Experiment gives Co3Ta (Pm-3m) a volume of 12.36 Å³/atom (diffraction). We ran GGA-PBEsol on Co3Ta [No. 59] and found that its volume per atom is 11.7 Å³ per atom.
When CoFe3N4 [No. 215] is calculated with r²SCAN, the volume per atom is 9.3 Å³ per atom.
We ran PET-MAD-S 1.6 (machine-learned potential) on Al3NbRu4 [No. 139] and found that its volume per atom is 14.0 Å³ per atom.
We ran MACE-MPA-0+D3(BJ) (machine-learned potential) on AlSSbSe3 [No. 1] (remark: doubtful: it relaxed to a cell whose proportions differ from the given one's by over 8%) and found that its volume per atom is 26.4 Å³ per atom.
When La4PtS2Se [No. 74] (ordered, space group Imma, 46% unlike pairs) is calculated with PET-MAD-S 1.6 (machine-learned potential), the volume per atom is 26.9 Å³ per atom.
Experimentally, Sc2O3 (Ia-3) has a volume of 11.80 Å³/atom (diffraction). When scandium(III) oxide (Sc2O3) [No. 167] is calculated with GGA-PBEsol, the volume per atom is 11.5 Å³ per atom.
When CuSi [F-43m] is calculated with r²SCAN, the volume per atom is 18.4 Å³ per atom.
We ran r²SCAN on CrNi3S2Se2 [No. 35] and found that its volume per atom is 18.3 Å³ per atom.